We ran r2SCAN meta-GGA on Be₃GeMn₂ (P6₃/mmc) and found that its enthalpy of formation is -0.13 eV/atom.

We ran r2SCAN+rVV10 on KHSO4 (P21/c) and found that its V/N is 13.0 A^3/atom. In the lab, KHSO4 (Pbca) shows a volume of 13.95 Å³/atom (diffraction).

When Al₃BO₆ (P1̄) is calculated with r2SCAN meta-GGA, the G is 160.1 GPa and the E is 386 GPa.

We ran r2SCAN+U on CoFeF6 (Imma) and found that its V/N is 16.9 A^3/atom.

When AgCoS₄Ti (Imma) is calculated with r2SCAN meta-GGA, the V/N is 18.1 A^3/atom.

When GdNiP (P6₃/mmc) is calculated with r2SCAN meta-GGA, the enthalpy of formation is -1.29 eV/atom.

We ran r2SCAN meta-GGA on PScZr (P3̄m1) and found that its V/N is 21.8 A^3/atom.

We ran HSE06 hybrid DFT on HfHgSe₂ (P3̄m1) and found that its computed Eg (direct) is 0.82 eV.

We ran r2SCAN+U on SrMnO3 (Pnma) and found that its enthalpy of formation is -2.52 eV/atom.

When magnesium selenide (P4₂/mnm) is calculated with r2SCAN+rVV10, the magnetic moment per atom is 0.00 μB per atom.

When Rb2TiBr6 (Fm-3m) is calculated with r2SCAN+rVV10, the computed Eg (direct) is 1.72 eV.

We ran r2SCAN meta-GGA on Ba₄Cu₂HgO₈Zn (I4/mmm) and found that its maximum altermagnetic spin splitting is 0.17 eV, its average altermagnetic spin splitting is 0.038 eV and its altermagnetic (AM) stabilisation energy ΔE = min(E_non-AM) − min(EAM) is 4.5 meV per magnetic atom.

When AsCr₂O₇ (P1̄) is calculated with r2SCAN+U, the max. atomic moment is 2.33 Bohr magnetons, the μ_0M_s is 0.00 T and the energy of the lowest non-ferromagnetic order relative to the ferromagnetic state is -5.2 meV per magnetic atom.

When Cl₃I₄P (P2₁/m) is calculated with r2SCAN+D4, the enthalpy of formation is -0.40 eV/atom.

We ran GGA-PBE on Pd₃Rb₂S₄ (Fmmm) and found that its V/N is 26.1 A^3/atom.

We ran r2SCAN+D4 on mercuric bromide (Cmc2₁) and found that its enthalpy of formation is -0.56 eV/atom. As measured, it has a formation enthalpy of -171 kJ/mol (298 K).

We ran r2SCAN meta-GGA on europium(II) metasilicate (P2₁2₁2₁) and found that its V/N is 14.1 A^3/atom.

When BaVO3 (P21/m) is calculated with r2SCAN+U, the density ρ is 5.09 g/cm3 and the decomposition energy ΔEd (compound minus competing phases) is 70 meV/atom.

When As₃Co₅La (Cmcm) is calculated with r2SCAN meta-GGA, the max. atomic moment is 1.32 Bohr magnetons, the μ_0M_s is 0.45 T, the magnitude of the spin polarization at the Fermi level is 46 % and the energy of the lowest non-ferromagnetic order relative to the ferromagnetic state is 25 meV per magnetic atom.

We ran r2SCAN+rVV10 on As₃BaKMg₃ (Pmmn) and found that its magnetic moment per atom is 0.00 μB per atom.

When Cs2SnO2F2 (I4/mmm) is calculated with r2SCAN meta-GGA, the enthalpy of formation is -2.32 eV/atom.

When Y2SiCl2 (R-3m) is calculated with r2SCAN+rVV10, the density ρ is 3.52 g/cm3, the decomposition energy ΔEd (compound minus competing phases) is -16 meV/atom and the cohesive energy (E_coh) is 5.09 eV/atom.

We ran r2SCAN+U on BiFe(BO3)2 (R-3) and found that its density ρ is 5.85 g/cm3 and its decomposition energy ΔEd (compound minus competing phases) is 11 meV/atom.

We ran r2SCAN+rVV10 on AlMn₂O₆Rb (R3̄) (remark: the magnetic order is undecided) and found that its max. atomic moment is 2.54 Bohr magnetons, its μ_0M_s is 0.50 T and its energy of the lowest non-ferromagnetic order relative to the ferromagnetic state is 0.0 meV per magnetic atom.